Computed values

formula & symmetry & case & method & remark & theoretical band gap E$_{g}$ [eV] & experiment \\
\hline
TaAl$_{2}$ & P6$_{2}$22 & at 4 GPa & DFT (PBEsol) & - & 0.00 & - \\
LiRhAl2 & Fm-3m & +2% biaxial strain in the (001) plane, other dimensions held & DFT (PBE) & - & 0.00 & - \\
α-TiNBr & Pmmn & -4.5% uniaxial strain along [001] & LDA (VWN) & - & 0.46 & - \\
NaBiZr$_{2}$O$_{6}$ & P4mm & - & hybrid DFT (HSE06) & - & 4.17 & - \\
M'-YTaO4 & P2/c & - & HSE03 & - & 5.39 & optical gap 5.1 eV (at an unstated temperature, from absorption and luminescence, on a powder) \\
NiSbS$_{2}$Te$_{2}$ & P$\bar{6}$m2 & - & DFT-LDA & - & 0.00 & - \\
CoGaAl & F-43m & - & DFT (PBEsol) & - & 0.00 & - \\
InGaSb$_{2}$ & P3m1 & +5.4% shear strain between [1-100] and [0001] & HSE06+D3(BJ) & doubtful: the step to a band edge, which was taken from another method's bands, may not hold here & 0.00 & unstrained Ga0.5In0.5Sb (alloy, F-43m): band gap 0.43 eV \\
PbSb$_{2}$Te$_{4}$ & R$\bar{3}$m & - & r2SCAN+rVV10 & - & 0.33 & - \\
CdI2-type HfSe$_{2}$ & - & - & GW (G₀W₀@PBEsol) & - & 0.84 & band gap 1.13 eV \\
InAlO$_{3}$ & P6$_{3}$/mmc & +1% biaxial strain in the (0001) plane, other dimensions held & GW (G₀W₀@PBE) & - & 3.86 & - \\
AgBSi & P6$_{3}$/mmc & at 7.5 GPa & DFT (PBEsol) & - & 0.00 & - \\